| crystal | space group | system | observed | method | remark | result |
|---|---|---|---|---|---|---|
| tetragonal praseodymium oxychloride | P4/nmm | +1.5% biaxial strain in the (001) plane | unstrained PrOCl (P4/nmm): volume = 18.63 Å³/atom (diffraction) | SevenNet-0 (machine-learned potential) | - | average volume per atom 20 Å3/atom |
| trigonal ReNbS$_{2}$Se$_{2}$ | P3m1 | - | - | rev-vdW-DF2 | - | electronic DOS in a window of about ±0.2 eV centered on the Fermi energy 0.783 states/eV per atom |
| monoclinic ordered Zn$_{0.5}$Cd$_{0.5}$O | Cm | +2% biaxial strain in the (010) plane, other dimensions held | - | DFT-PBE | doubtful | strain energy per atom 7.962 meV/atom |
| orthorhombic ordered Cd$_{0.25}$Zn$_{0.75}$O | Amm2 | +1.5% biaxial strain in the (001) plane | - | DFT-PBE | - | minimum optical phonon frequency ω$_{min}$ at the Γ point (imaginary modes negative) 62.77 cm-1 |
| tetragonal RuMo | P4/mmm | on the lattice of MoCu | - | PET-OMAD-S (machine-learned potential) | without LO-TO splitting | maximum zone-center phonon frequency (no LO-TO splitting) 271 cm-1 |
| monoclinic PtNi$_{4}$Ge$_{3}$ | Pm | on the lattice of Ni4SiGe3 | - | LAK | - | electronic DOS in a window of about ±0.2 eV centered on the Fermi energy 0.529 states/eV per atom |
| tetragonal K$_{3}$Cl$_{2}$Br | I4/mmm | +3% uniaxial strain along [110], other dimensions held | - | DFT-PBEsol | without LO-TO splitting | maximum zone-center phonon frequency (no LO-TO splitting) 145 cm-1 |
| trigonal lanthanum yttrium oxide | P$\bar{3}$m1 | +3% biaxial strain in the (0001) plane | - | DFT-PBEsol | doubtful | m$_{h}$* (harmonic average over directions) 2.574 m0 |
| monoclinic Cd$_{4}$TiCaSb$_{4}$ | P2/m | - | - | DFT-PBEsol | - | volumetric mass density 6.567 g cm⁻³; average distance from each atom to its closest neighbor 2.893 Å; lattice parameter along the a axis 7.196 Å; unit-cell edge length b 4.728 Å; lattice parameter c 7.615 Å; lattice parameter β (conventional cell) 90.52 degrees |
| BeSO4 | I-4 | - | - | DFT-PBEsol | - | minimum optical phonon frequency ω$_{min}$ at the Γ point (imaginary modes negative) 169.0 cm-1 |
| trigonal GeBiGa$_{3}$Te$_{7}$ | P3m1 | - | - | rVV10 | - | ΔE$_{f}$ -0.1 eV per atom |
| LaH2F | P6/mmm | - | - | DFT (LDA) | doubtful; without LO-TO splitting | maximum zone-center phonon frequency (no LO-TO splitting) 1181 cm-1 |
| In2Al4NP5 | Cm | +1.5% uniaxial strain along [100] | - | DFT-r2SCAN | - | strain energy per atom 1.800 meV/atom; σ$_{uniaxial}$ (tensile > 0) 1.963 GPa |
| beta-gallium(II) sulfide | P6$_{3}$/mmc | on the lattice of GaSe | unstrained GaS (P63/mmc): C13 = 15 GPa (295 K, ultrasound); unstrained GaS (β, P63/mmc): C11 = 157 GPa (single crystal, Brillouin scattering), C12 = 33.2 GPa (single crystal, Brillouin scattering) | PBE+D3(BJ) | - | VRH shear modulus G 13.41 GPa; aggregate Young's modulus Y (VRH) 30.04 GPa; C11 76.01 GPa; C12 11.78 GPa; C13 -0.16 GPa |
| α-quartz silica | P3$_{2}$21 | +1.2% uniaxial strain along [0001] | unstrained SiO2 (quartz, P3121): band gap = 9.0 eV (approximate) | HSE06@PBE | - | calculated energy gap 7.6 eV |
| InAl3O6 | R3 | - | - | SCAN | - | m$_{h}$* (harmonic average over directions) 2.097 m0 |
| HfMn5O6 | P-6 | - | - | DFT-PBE | not the ground state | electronic DOS in a window of about ±0.4 eV centered on the Fermi energy 0.610 states/eV per atom; electron spin polarization in an energy window around E$_{F}$ 14.70 %; largest local magnetic moment (spin contribution) 4.319 μB |
| L12 PdFe$_{3}$ | - | - | - | DFT-PBEsol | - | minimum optical phonon frequency ω$_{min}$ at the Γ point (imaginary modes negative) 147.5 cm-1 |
| rhombohedral Sc$_{4}$Y$_{3}$N$_{7}$ | R$\bar{3}$m | R-3m order with 29% unlike pairs | - | DFT-r2SCAN | - | volumetric mass density 5.059 g cm⁻³; average distance from each atom to its closest neighbor 2.324 Å; lattice parameter along the a axis 3.306 Å; lattice parameter c 56.66 Å |
| trigonal ordered W$_{0.5}$Mo$_{0.5}$STe | P3m1 | - | - | rev-vdW-DF2 | - | lattice parameter along the a axis 3.348 Å; lattice parameter c 13.28 Å; volumetric mass density 7.715 g cm⁻³; average distance from each atom to its closest neighbor 2.532 Å; smallest first-neighbour distance of sulfur 2.434 Å; d$_{max}$ from S to its first coordination shell 2.440 Å |
| orthorhombic ordered Cs$_{0.5}$Li$_{0.5}$TaO$_{3}$ | Pmm2 | - | - | DFT-PBE | - | calculated energy gap 2.8 eV |
| rhombohedral ScGa$_{5}$N$_{6}$ | R3 | on the lattice of Ga5AlN6 | - | mBJ | - | calculated lowest direct band-gap energy E$_{dir}$ 3.820 eV |
| tetragonal ordered PbTi$_{0.5}$Zr$_{0.5}$O$_{3}$ | P4/mmm | - | PbTi0.5Zr0.5O3 (alloy): bulk modulus = 76 GPa (ceramic, sample possibly porous) | SevenNet-0 (machine-learned potential) | - | B$_{0}$ 164 GPa |
| In3Cu5O4 | C2/m | - | - | SevenNet-0 (machine-learned potential) | - | ΔE$_{f}$ -0.5 eV per atom |